First-principles data

With PBE, we obtain for bismuth titanium iron oxide (Bi$_2$TiFeO$_6$) in Amm2 an enthalpy of formation of -1.68 eV atom⁻¹. With optB88-vdW, we obtain for YHfZr$_3$AlN$_2$ in P3m1 (at 10 GPa) a density of states at the Fermi level of 0.542 states/eV per atom. Calculations on Cs4SnS4 in P-43m (+1.5% uniaxial strain along [110]) with HSE06@PBE yield a calculated E$_g$ of 3.18 eV. Calculations on Ga$_6$Sb$_5$Bi in P$\bar{4}$m2 with PBE yield a bulk modulus of 43 GPa. Calculations on gallium aluminum antimonide (GaAl$_4$Sb$_5$) in Cm with WC yield a calculated lowest direct band-gap energy E$_{dir}$ of 1.069 eV. Measurements on Al0.8Ga0.2Sb (alloy, F-43m) find a band gap of 1.49 eV (300 K, cast ingot, p-type 8.6e17 to 2.8e18 cm-3, optical). Calculations on manganese tantalum oxide (Mn$_4$Ta$_2$O$_9$) in P$\bar{3}$c1 with PBE+U yield a highest spin magnetic moment among all atomic sites of 4.610 Bohr magnetons. As measured, Mn4Ta2O9 (P-3c1) has an ordered moment of 4.8 μB (trigonal corundum-derived, for Mn, 1 K, powder neutron diffraction). With LDA, we obtain for Cu (copper) a density of electronic states g(E) within roughly 0.2 eV on either side of the Fermi level of 0.288 states/eV per atom, a Fermi velocity averaged over the Fermi surface of 11.16 10⁵ m/s, a Hill-averaged shear modulus G$_H$ of 62.90 GPa, an aggregate Young's modulus Y (VRH) of 169.6 GPa, an elastic modulus C$_{11}$ of 229.3 GPa and an elastic modulus C$_{12}$ of 164.7 GPa. When it is measured, the shear modulus is 44 GPa (fcc), the Young's modulus is 120 GPa (hard drawn), the C11 is 168 GPa (fcc, single crystal, 298 K) and the C12 is 122 GPa (cubic, single crystal, 298 K, adiabatic). With PBE, we obtain for yttrium manganese iron silicide (Y$_4$MnFe$_3$Si$_4$) in P$\bar{4}$m2 an enthalpy of formation of -0.60 eV atom⁻¹. With PBE, we obtain for cubic strontium titanate (-0.8% uniaxial strain along [110]) a strain energy per atom of 0.673 meV atom⁻¹ and an axial stress under uniaxial loading (tensile positive) of -2.172 GPa. Calculations on CsFe$_2$SiAs in I4mm (+1.5% biaxial strain in the (001) plane) with r2SCAN yield a net magnetization of 0.55 μB per atom. With r2SCAN, we obtain for V$_2$SeS in Imm2 an enthalpy of formation of -0.74 eV atom⁻¹. Calculations on Th2AsO2I in P4mm with r2SCAN yield a calculated lowest direct band-gap energy E$_{dir}$ of 0.847 eV.